Calculations on La3Au3Al5Ga (Cm) with PET-OMat-S (machine-learned potential) yield a ΔH_f of -0.6 eV/atom. With PBEsol, we obtain for a neutral Ir antisite on the Sc site in Sc2IrCrO8 (Cmmm, orthorhombic) (24-atom cell) an average DOS within approximately ±0.4 eV of the Fermi level of 0.483 states/eV per atom, a spin polarization near the Fermi level of 20.89 %, a net spin magnetic moment per cell of 2.437 Bohr magnetons and a largest local spin magnetic moment μ_spin of 1.522 Bohr magnetons. Calculations on a neutral S antisite on the Se site in HfZr2S4Se2 (P-3m1, trigonal) (36-atom cell, from the pure elements) with rVV10 yield an E_f of -0.6 eV. With r2SCAN+rVV10, we obtain for RbCrSe2 (R3m, rhombohedral) a cell volume per atom of 24 Å3/atom. When ZrSe2 (P-3m1) is measured, the electron affinity is 5.02 eV ((001) face, photoemission threshold minus known band gap). Calculations on a sheet of ZrSe2 (R-3m) (1 layer) with HSE06+D3 yield an electron affinity (EA) of 5.0 eV. Calculations on the (010) face of GeSiN2O (Cc, monoclinic) (11.3 Å film) with r2SCAN yield a surface energy of 2.0 J/m². Calculations on TaW3S7Se (Pm) with GFN1-xTB (tight binding) yield an average DOS within approximately ±0.4 eV of the Fermi level of 0.392 states/eV per atom. With r2SCAN, we obtain for a (110)-cut slab of TiCo2Si (about 8 Å thick, with Rh for the outermost Co) a spin polarization near the Fermi level of 2.64 %. With PET-MAD-S 1.6 (machine-learned potential), we obtain for the (001) surface of Ni3Al (Pmmn) (8.6 Å film) a surface energy of 2.2 J/m². With HSE06, we obtain for a (110)-cut slab of Ni3InAl2 (about 8 Å thick (on the ordered crystal's own axes), with Si for the outermost Al) a computed electronic band gap of 0.0 eV. Calculations on LaYInGa (P4mm) with PBEsol yield an average DOS within approximately ±0.4 eV of the Fermi level of 0.621 states/eV per atom. Calculations on a neutral O vacancy (site 3 of 3) in KH3Cu2P2O8F2 (C2/m) (36-atom cell, from the pure elements) with MS-B86bl (remark: doubtful: it includes the strain energy of another functional's geometry) yield an E_f of 3.4 eV.